First-principles data

Formula; Symmetry; Case; Theory; Remark; V/N [Å3/atom]; measured
ordered W₀.₂₅Mo₀.₇₅Te₂; Pm, monoclinic; -1.5% biaxial strain in the (001) plane; PBE+D3(BJ); -; 23.9; -
hafnium monosilicide; Cmmm, orthorhombic; -; DFT (PBEsol); -; 17.1; HfSi (Pnma): volume 16.97 Å³/atom (diffraction)
O7 Ru1 Sr3 Zr1; I4mm, tetragonal; -; SevenNet-0 (machine-learned potential); -; 14.6; -
Co2Ni5; Immm; -; MEAM (force field); -; 11.0; -
ordered W₀.₅Mo₀.₅S₁.₇₅Se₀.₂₅; P3m1, trigonal; -; GFN1-xTB (tight binding); doubtful: it relaxed to a cell whose proportions differ from the given one's by over 8%; 17.5; -
indium(III) nitride; -; -; DFT (PBEsol); -; 15.5; volume 15.39 Å³/atom (diffraction)
Hf1 N3 Nb1 Zr1; P3m1, trigonal; -; PBE+D3(BJ)-ATM+SOC; -; 11.3; -
Mg3Cd2ZnSe6; P1; P1 order with 60% unlike pairs; SevenNet-0+D3(BJ) (machine-learned potential); -; 26.3; -
Sn2CSi5; Cmm2; at 2 GPa; PBE+D3; -; 20.2; -
Ag2CuSn; Pmn21; -1% biaxial strain in the (001) plane; r2SCAN meta-GGA; -; 17.2; -
lautite (CuAsS); -; -; DFT-LDA; -; 18.4; volume 19.35 Å³/atom (298 K, diffraction)
Nb1 O8 Si2 Zr1; I4̄m2, tetragonal; -1.5% biaxial strain in the (110) plane; DFT (PBEsol); -; 10.6; -